Experimentally, BN (cubic, F-43m) has a shear modulus of 409 GPa. Experimentally, BN (hexagonal, P63/mmc) has a Young's modulus of 85.22 GPa (ceramic, 297 K, hot-pressed, 97% BN, parallel to molding pressure).
Q: What does DFT-LDA give for w-BN (P63mc)?
A: The shear modulus (Hill average) is 405.8 GPa, the Young's modulus (Hill average) is 912.9 GPa and the energy relative to the P-6m2 structure is -45.95 meV/atom.

Task: estimate the r2SCAN meta-GGA result for cubic cesium tin bromide (Pm-3m).
Answer: shear modulus (Hill average) 9.88 GPa, Young's modulus (Hill average) 25.82 GPa, elastic constant C11 50.70 GPa, elastic constant C12 7.89 GPa and elastic constant C44 5.54 GPa

Q: What does SevenNet-0 (machine-learned potential) give for Pb2F3Cl (R3m)?
A: The shear modulus (Hill average) is 13.16 GPa, the Young's modulus (Hill average) is 35.13 GPa, the elastic constant C11 is 60.14 GPa, the elastic constant C12 is 27.82 GPa, the elastic constant C13 is 23.27 GPa and the elastic constant C33 is 51.24 GPa.

Q: What does DFT-LDA give for ordered Ba0.5Sr0.5PbO3 (Fm-3m) (remark: doubtful)?
A: The shear modulus (Hill average) is 69.00 GPa, the Young's modulus (Hill average) is 176.2 GPa, the elastic constant C11 is 258.6 GPa, the elastic constant C12 is 67.79 GPa, the elastic constant C44 is 55.41 GPa and the Poisson's ratio (Hill average) is 0.277.

Task: estimate the PET-MAD-S 1.6 (machine-learned potential) result for YSc2Ga2N5 (R-3m).
Answer: shear modulus (Hill average) 95.57 GPa, Young's modulus (Hill average) 247.8 GPa, elastic constant C11 387.0 GPa, elastic constant C12 139.3 GPa, elastic constant C13 92.62 GPa and elastic constant C33 401.8 GPa

Q: What does DFT (PBE) give for B2S2Te (I41md)?
A: The shear modulus (Hill average) is 60.13 GPa, the Young's modulus (Hill average) is 139.0 GPa, the elastic constant C11 is 160.8 GPa, the elastic constant C12 is 19.21 GPa and the elastic constant C13 is 25.41 GPa.

Task: estimate the PET-MAD-S 1.6 (machine-learned potential) result for In3P2Sb (C2221).
Answer: shear modulus (Hill average) 26.92 GPa, Young's modulus (Hill average) 69.67 GPa, highest zone-centre vibration of the computed cell 311.0 cm⁻¹, energy relative to the I-4m2 order -4.395 meV/atom, Poisson's ratio (Hill average) 0.294 and Vickers hardness (empirical estimate) 4.065 GPa

Task: estimate the PET-OMAD-S (machine-learned potential) result for ScGa5N6 (Cm).
Answer: shear modulus (Hill average) 79.25 GPa, Young's modulus (Hill average) 205.9 GPa, Poisson's ratio (Hill average) 0.299, longitudinal speed of sound in a polycrystal 7.034 km/s, transverse speed of sound in a polycrystal 3.767 km/s and elastic Debye temperature 549.6 K

Task: estimate the PET-MAD-S 1.6 (machine-learned potential) result for ZrTi2NbN4 (Cmmm).
Answer: shear modulus (Hill average) 128.7 GPa, Young's modulus (Hill average) 328.0 GPa, Poisson's ratio (Hill average) 0.275, longitudinal speed of sound in a polycrystal 7.931 km/s, transverse speed of sound in a polycrystal 4.421 km/s and elastic Debye temperature 667.4 K

Q: What does SevenNet-0 (machine-learned potential) give for HfCrTiN3 (Imm2)?
A: The shear modulus (Hill average) is 84.35 GPa, the Young's modulus (Hill average) is 228.5 GPa, the Poisson's ratio (Hill average) is 0.354, the longitudinal speed of sound in a polycrystal is 6.559 km/s, the transverse speed of sound in a polycrystal is 3.116 km/s and the elastic Debye temperature is 481.1 K.

Task: estimate the Stillinger-Weber (force field) result for ordered Cd0.5Zn0.5Se (P-4m2).
Answer: shear modulus (Hill average) 29.46 GPa, Young's modulus (Hill average) 75.84 GPa, energy relative to the R3m structure -5.67 meV/atom, Poisson's ratio (Hill average) 0.287, longitudinal speed of sound in a polycrystal 4.216 km/s and transverse speed of sound in a polycrystal 2.304 km/s

In experiments on GaAs (F-43m), the shear modulus is 48.7 GPa and the Young's modulus is 117 GPa.
Q: What does DFT (PBE) give for wurtzite gallium arsenide (P63mc)?
A: The shear modulus (Hill average) is 38.96 GPa, the Young's modulus (Hill average) is 96.62 GPa, the elastic constant C11 is 119.5 GPa, the elastic constant C12 is 39.90 GPa and the elastic constant C13 is 25.31 GPa.

Q: What does DFT (PBEsol) give for antifluorite Rb2Te (Fm-3m)?
A: The shear modulus (Hill average) is 5.68 GPa, the Young's modulus (Hill average) is 14.85 GPa, the elastic constant C11 is 21.12 GPa, the elastic constant C12 is 8.62 GPa and the elastic constant C44 is 5.33 GPa.

Task: estimate the PET-OMat-S (machine-learned potential) result for HfVW (Imma).
Answer: shear modulus (Hill average) 49.46 GPa, Young's modulus (Hill average) 135.4 GPa, Poisson's ratio (Hill average) 0.368, longitudinal speed of sound in a polycrystal 4.238 km/s, transverse speed of sound in a polycrystal 1.935 km/s and elastic Debye temperature 251.0 K

Task: estimate the DFT (PBEsol) result for ordered Hg0.5Zn0.5Se (P63mc).
Answer: shear modulus (Hill average) 18.95 GPa, Young's modulus (Hill average) 51.08 GPa, elastic constant C11 77.83 GPa, elastic constant C12 43.96 GPa, elastic constant C13 39.13 GPa and elastic constant C33 105.7 GPa

Task: estimate the PET-OMat-S (machine-learned potential) result for Y3Al2InN6 (P31m).
Answer: shear modulus (Hill average) 45.11 GPa, Young's modulus (Hill average) 120.5 GPa, elastic constant C11 183.1 GPa, elastic constant C12 87.32 GPa, elastic constant C13 97.70 GPa and elastic constant C33 168.5 GPa

Q: What does DFT (PBE) give for LiPdO6Cl (P312)?
A: The shear modulus (Hill average) is 27.33 GPa, the Young's modulus (Hill average) is 72.77 GPa, the elastic constant C11 is 241.2 GPa, the elastic constant C12 is 97.48 GPa and the elastic constant C13 is 10.40 GPa.

Q: What does PET-OMat-S (machine-learned potential) give for ordered ZrTa0.5Nb0.5N2 (P-6m2)?
A: The shear modulus (Hill average) is 147.5 GPa, the Young's modulus (Hill average) is 376.5 GPa, the elastic constant C11 is 506.4 GPa, the elastic constant C12 is 177.8 GPa, the elastic constant C13 is 161.1 GPa and the elastic constant C33 is 514.7 GPa.

Q: What does DFT (PBEsol) give for CuPt-ordered In0.5Al0.5P (R3m)?
A: The shear modulus (Hill average) is 37.97 GPa, the Young's modulus (Hill average) is 97.59 GPa, the elastic constant C11 is 133.6 GPa, the elastic constant C12 is 50.36 GPa and the elastic constant C13 is 42.34 GPa.

Measurements on SnO2 (P42/mnm) find a shear modulus of 98 GPa (polycrystal, ultrasonic), a Young's modulus of 262 GPa (single crystal, Voigt-Reuss-Hill average of ultrasonic elastic constants), a C11 of 262 GPa (single crystal, ultrasonic pulse superposition), a C12 of 177.2 GPa (cassiterite (rutile structure), 298 K) and a C13 of 155.5 GPa (single crystal).
Q: What does LDA+U give for rutile SnO2 (P42/mnm)?
A: The shear modulus (Hill average) is 74.71 GPa, the Young's modulus (Hill average) is 198.0 GPa, the elastic constant C11 is 209.3 GPa, the elastic constant C12 is 172.7 GPa and the elastic constant C13 is 144.8 GPa.

Q: What does PET-MAD-S 1.6 (machine-learned potential) give for NbSiC2 (P63mc)?
A: The shear modulus (Hill average) is 80.14 GPa, the Young's modulus (Hill average) is 211.6 GPa, the elastic constant C11 is 320.7 GPa, the elastic constant C12 is 76.19 GPa, the elastic constant C13 is 173.2 GPa and the elastic constant C33 is 298.7 GPa.

Task: estimate the MACE-MPA-0+D3(BJ) (machine-learned potential) result for BaPbZr2O6 (Amm2).
Answer: shear modulus (Hill average) 70.57 GPa and Young's modulus (Hill average) 181.3 GPa

Q: What does PET-MAD-S 1.6 (machine-learned potential) give for VNbC2 (P4/mmm)?
A: The shear modulus (Hill average) is 153.0 GPa, the Young's modulus (Hill average) is 381.9 GPa, the elastic constant C11 is 447.3 GPa, the elastic constant C12 is 216.4 GPa, the elastic constant C13 is 92.33 GPa and the elastic constant C33 is 579.9 GPa.

Q: What does SevenNet-l3i5 (machine-learned potential) give for CsRbTiCl6 (F-43m)?
A: The shear modulus (Hill average) is 4.10 GPa, the Young's modulus (Hill average) is 10.76 GPa, the elastic constant C11 is 13.39 GPa, the elastic constant C12 is 7.64 GPa, the elastic constant C44 is 5.20 GPa and the Poisson's ratio (Hill average) is 0.312.

Task: estimate the DFT-LDA result for ordered Sn0.5Ge0.5Se0.5Te0.5 (R3m).
Answer: shear modulus (Hill average) 30.13 GPa, Young's modulus (Hill average) 74.09 GPa, elastic constant C11 101.8 GPa, elastic constant C12 23.56 GPa, elastic constant C13 29.79 GPa and elastic constant C33 55.22 GPa

Q: What does r2SCAN meta-GGA give for Ag3ClBr2 (P-3m1)?
A: The shear modulus (Hill average) is 9.56 GPa, the Young's modulus (Hill average) is 26.85 GPa, the elastic constant C11 is 59.54 GPa, the elastic constant C12 is 40.10 GPa and the elastic constant C13 is 42.11 GPa.

Task: estimate the PET-OMAD-S (machine-learned potential) result for Sc2AlN3 (C2/m).
Answer: shear modulus (Hill average) 153.6 GPa, Young's modulus (Hill average) 372.1 GPa, Poisson's ratio (Hill average) 0.211, longitudinal speed of sound in a polycrystal 9.876 km/s, transverse speed of sound in a polycrystal 5.977 km/s and elastic Debye temperature 906.1 K

In the lab, InPS4 (I-4) shows a C11 of 43.8 GPa (Brillouin scattering), a C12 of 8.9 GPa (Brillouin scattering) and a C13 of 23.8 GPa (Brillouin scattering).
Task: estimate the DFT (PBEsol) result for InPS4 (I-4).
Answer: shear modulus (Hill average) 13.81 GPa, Young's modulus (Hill average) 35.45 GPa, elastic constant C11 44.12 GPa, elastic constant C12 10.71 GPa and elastic constant C13 25.03 GPa

Task: estimate the SevenNet-0 (machine-learned potential) result for KLaTi2O6 (Pmm2).
Answer: shear modulus (Hill average) 68.44 GPa, Young's modulus (Hill average) 170.7 GPa, Poisson's ratio (Hill average) 0.247, longitudinal speed of sound in a polycrystal 6.404 km/s, transverse speed of sound in a polycrystal 3.713 km/s and elastic Debye temperature 530.5 K

Task: estimate the MACE-MPA-0 (machine-learned potential) result for ordered CuIn0.5Al0.5O2 (P2/m).
Answer: shear modulus (Hill average) 52.21 GPa, Young's modulus (Hill average) 139.2 GPa, Poisson's ratio (Hill average) 0.333, longitudinal speed of sound in a polycrystal 6.085 km/s, transverse speed of sound in a polycrystal 3.045 km/s and elastic Debye temperature 440.9 K

Task: estimate the MACE-MPA-0 (machine-learned potential) result for Ba2AgAuAs2 (P-6m2).
Answer: shear modulus (Hill average) 30.23 GPa, Young's modulus (Hill average) 74.99 GPa, elastic constant C11 105.7 GPa, elastic constant C12 34.52 GPa, elastic constant C13 24.20 GPa and elastic constant C33 68.52 GPa

Q: What does r2SCAN+SOC give for indium fluoride (Pm-3m)?
A: The shear modulus (Hill average) is 36.66 GPa, the Young's modulus (Hill average) is 97.62 GPa, the elastic constant C11 is 240.6 GPa, the elastic constant C12 is 24.54 GPa, the elastic constant C44 is 14.11 GPa and the Poisson's ratio (Hill average) is 0.332.